Calculated properties

Formula  Space group  Case  Method  Remark  Result  measured
TaV₂Ru₃Co₃Pt₃  No. 2  -  DFT-LDA  -  density of states within about 0.4 eV of the Fermi energy 0.864 states/eV per atom  -
SrBi₂ZrO₆  No. 146  P = 2 GPa  HSE06 hybrid DFT  -  calculated direct band gap 4.250 eV  -
CsLiHgTe₂  No. 119  -  PET-MAD-S 1.6 (machine-learned potential)  -  elastic stiffness coefficient c44 11.31 GPa; Hill-averaged Poisson ratio 0.240; longitudinal sound speed in the polycrystalline material 2.474 km/s; polycrystalline shear wave velocity 1.446 km/s; elastic Debye temperature θD 147.1 K  -
ZrNiZnAl  P-3m1  -  r2SCAN meta-GGA  -  calculated band-gap energy 0.00 eV  -
PbSnSSe  R3m  +1.6% uniaxial strain along [1-100]  CHGNet 0.3.0 (machine-learned potential)  -  strain energy Es 0.242 meV per atom; σ (uniaxial, tension positive) 0.168 GPa  -
Ba₂Ni₃  No. 164  -  GGA-PBEsol  -  bulk modulus B 31 GPa  -
mercuric cyanamide (HgCN₂)  No. 166  -  mBJ  doubtful  directionally averaged hole effective mass (harmonic mean) 0.774 m_0  -
Zr₂VS₂Se₄  No. 156  -  r2SCAN+D3(BJ)  -  ΔHf -1.37 eV per atom  -
hexagonal Ga2S3  P61  +2% biaxial strain in the (11-20) plane  MS-B86bl  -  calculated band-gap energy 2.21 eV  unstrained Ga2S3 (Cc): band gap = 3.2 eV
ordered RbLaS₀.₅Se₁.₅  No. 156  -  G0W0+BSE  doubtful  electron–hole binding energy of the lowest direct excitonic state 0.522 eV; energy of the first bright exciton 3.403 eV; BSE refractive index at 589 nm 2.363  -
TiZnSb  No. 129  -  GGA-PBEsol  -  basal-plane ρλ 9.426 10⁻¹⁶ Ω m²; ρλ figure of merit for c-axis transport 13.34 10⁻¹⁶ Ω m²; Hill-averaged Poisson ratio 0.344  -
BaSrHf3S8  Cm  -  HSE06 hybrid DFT  -  ΔHf -1.96 eV per atom  -
AgCuAl₂O₄  No. 187  -1% (0001) biaxial strain  r2SCAN0  -  calculated band-gap energy 3.33 eV  -
titanium(IV) oxide(B)  -  uniaxial [010] strain of +1%, laterally clamped  GGA-PBEsol  without LO-TO splitting  ω_max(Γ) 826 cm⁻¹  TiO2 (C2/m): highest zone-centre phonon = 857 cm⁻¹ (nanostructure, Raman spectroscopy)
Ta₂Zr₂Ru  No. 139  cell parameters taken from Ta₂Nb₂Ru  GGA-PBEsol  -  ρλ figure of merit for c-axis transport 13.89 10⁻¹⁶ Ω m²  -
palladium (Pd)  -  +1.6% (110) biaxial strain  EAM (force field)  -  strain energy Es 5.455 meV per atom; avg. in-plane stress (+ = tension) 3.703 GPa  -
Ru2As3P  Pm  -  HSE06 hybrid DFT  -  cell volume per atom 15.9 A^3/atom  -
La₂AgAuIn₂Ga₄  No. 5  -1.6% (001) biaxial strain  r2SCAN meta-GGA  -  lowest q = 0 optical phonon frequency ν_opt (minus sign if imaginary) 45.88 cm⁻¹  -
NiCo  No. 70  -  GGA-PBEsol  doubtful: it relaxed to a cell whose proportions differ from the given one's by over 8%  calculated band-gap energy 0.00 eV  -
Ba5Te3SSe  Cm  -  PET-OMAD-S (machine-learned potential)  -  lowest q = 0 optical phonon frequency ν_opt (minus sign if imaginary) 44.40 cm⁻¹  -
SrInGaSnO₆  No. 146  -  r2SCAN+D3(BJ)-ATM  -  ΔHf -2.19 eV per atom  -
ordered Mg₀.₅Zn₀.₅Se₀.₅S₀.₅  No. 1  -2.4% (001) biaxial strain  r2SCAN meta-GGA  -  strain energy Es 7.847 meV per atom; avg. in-plane stress (+ = tension) -2.341 GPa  -
YSi2  P6/mmm  -0.8% uniaxial strain along [0001]  r2SCAN meta-GGA  -  ⟨ε⊥⟩ 0.158 %  -
Ag2CdSiS4  Pmn21  -  HSE06 hybrid DFT  -  cell volume per atom 22.5 A^3/atom  -
RbTe  No. 55  -  GGA-PBEsol  -  cell volume per atom 37.8 A^3/atom  -
V₆WSn  No. 200  -  WC  -  density of states within about 0.2 eV of the Fermi energy 0.843 states/eV per atom  -
ordered In₀.₇₅Ga₀.₂₅Se₀.₅S₀.₅  No. 160  +1.5% [112̄0] uniaxial strain  r2SCAN+D3(BJ)  -  lowest q = 0 optical phonon frequency ν_opt (minus sign if imaginary) 18.62 cm⁻¹  -
Lu2PtAl3  R-3m  -  DFT-LDA  -  cell volume per atom 17.6 A^3/atom  -
pyrochlore cadmium pyroantimonate  -  -  r2SCAN meta-GGA  doubtful: two programs disagree under PBEsol  static relative permittivity 13.3  -
TeSbI  P21/m  -  SevenNet-l3i5+D3(BJ) (machine-learned potential)  -  cell volume per atom 35.7 A^3/atom  TeSbI (C2/m): volume = 34.63 Å³/atom (diffraction)
ZrPd₆In  No. 123  -  GGA-PBEsol  -  resistivity ρ at 300 K 12.2 uOhm cm  -
Li₃AsSe₄  No. 215  -  HSEsol  -  calculated band-gap energy 0.95 eV  -